We ran PBE on Na5LiAs2 (space group Pmma) and found that its volume is 23.8 Å³/atom.
We ran r²SCAN on WC-type molybdenum phosphide and found that its magnetic moment is 0.00 μB/atom.
When Sc2CsAsS2 (space group No. 164) is calculated with r²SCAN, the formation energy is -1.84 eV/atom.
We ran HSE06 on the magnesium titanium nitride MgTiN2 (space group No. 166) and found that its volume is 9.7 Å³/atom.
We ran r²SCAN on the manganese cobalt germanide Mn3CoGe4 (space group No. 146) and found that its formation energy is -0.04 eV/atom.
When Ni2TiO4 (nickel orthotitanate) (space group No. 65) is calculated with r2SCAN+U, the theoretical least direct gap is 3.28 eV.
When Li2PbGeI6 (space group P-1) is calculated with r²SCAN, the formation energy is -0.82 eV/atom.
We ran PBE on MnBi2 intermetallic (space group No. 140) and found that its magnetic moment is 1.11 μB/atom.
When K2HgI4 (space group P21) is calculated with HSE06, the theoretical band gap is 3.02 eV.
We ran r2SCAN+U on Cr2OF3 (space group No. 15) and found that its density is 4.22 g/cm³ and its energy above competing phases is 105 meV/atom.
We ran HSEsol on the barium aluminum telluride BaAl2Te4 (space group No. 97) and found that its theoretical band gap is 2.20 eV.
We ran PBE on the calcium palladium boride Ca2Pd9B6 (space group No. 191) and found that its formation energy is -0.28 eV/atom.
We ran r²SCAN on the thallium barium chloride Tl3BaCl5 (space group No. 139) and found that its density is 5.64 g/cm³, its energy above competing phases is 27 meV/atom and its cohesive energy is 3.38 eV/atom.
When SbSI (antimony sulfide iodide) (space group No. 166) is calculated with HSE06, the theoretical least direct gap is 1.75 eV. Experimentally, SbSI (phase not stated) has a smallest direct gap of 2.03 eV (thermoabsorption).
We ran r²SCAN on the titanium arsenide Ti5As6 (space group No. 36) and found that its formation energy is -0.93 eV/atom.
We ran r²SCAN on TaP (tantalum phosphide) (space group No. 187) and found that its bulk modulus is 211 GPa. Experimentally, TaP (I41md) has a bulk modulus of 225 GPa (synchrotron XRD in a diamond anvil cell).
When the rubidium titanium hydride RbTiH4 (space group No. 123) is calculated with r²SCAN, the density is 2.62 g/cm³, the energy above competing phases is 223 meV/atom and the cohesive energy is 2.60 eV/atom.
We ran r²SCAN on Mg2V2O7 (magnesium pyrovanadate) (space group No. 12) and found that its density is 3.29 g/cm³, its energy above competing phases is 14 meV/atom and its cohesive energy is 5.74 eV/atom. When Mg2V2O7 (triclinic, P-1) is measured, the density is 3.1 g/cm³ (observed density).
When Be4CN4 (space group No. 63) is calculated with PBE, the volume is 6.5 Å³/atom.
We ran r2SCAN+rVV10 on the uranium vanadium oxide UVO5 (space group No. 28) and found that its mean voltage with Li down to 0.05 V is 0.88 V, its capacity for Li down to 0.05 V is 726 mAh/g and its change of volume with Li down to 0.05 V is 65 %.
When the francium copper fluoride FrCuF3 (space group No. 15) is calculated with HSE06, the magnetic moment is 0.20 μB/atom.
We ran PBE on BaZnSn intermetallic (space group No. 194) and found that its magnetic moment is 0.00 μB/atom.
We ran HSE06 on K4V2O7 (potassium pyrovanadate) (space group No. 12) and found that its theoretical least direct gap is 5.16 eV.
We ran r²SCAN on Pt5SbTe4 (space group No. 160) and found that its volume is 23.9 Å³/atom.
We ran r²SCAN on the calcium thorium titanium nitride CaTh2Ti2N6 (space group No. 139) and found that its density is 7.43 g/cm³ and its cohesive energy is 6.42 eV/atom.
We ran r2SCAN+rVV10 on the rubidium osmium fluoride Rb2OsF6 (space group No. 164) and found that its density is 5.56 g/cm³, its energy above competing phases is -46 meV/atom and its cohesive energy is 4.29 eV/atom.
We ran r²SCAN on the bismuth cobalt manganese oxide Bi4Co3MnO12 (space group No. 99) and found that its formation energy is -1.34 eV/atom.
When the strontium tin nitride SrSnN2 (space group No. 33) is calculated with HSE06, the theoretical band gap is 2.42 eV.
When the cesium silver cobalt telluride CsAgCoTe2 (space group No. 66) (double counting: following, kelvin: 600) is calculated with PBEsol+DMFT at 600 K, the magnetic ions' share of the states at the poorer edge of that gap is 57 %.
We ran HSE06 on KSiBO4 (space group Cm) and found that its formation energy is -2.62 eV/atom.
When the lead palladium fluoride PbPdF4 (space group No. 140) is calculated with PBE, the magnetic moment is 0.00 μB/atom.
When Mn2NiBe3 intermetallic (space group No. 194) is calculated with PBE, the formation energy is -0.26 eV/atom.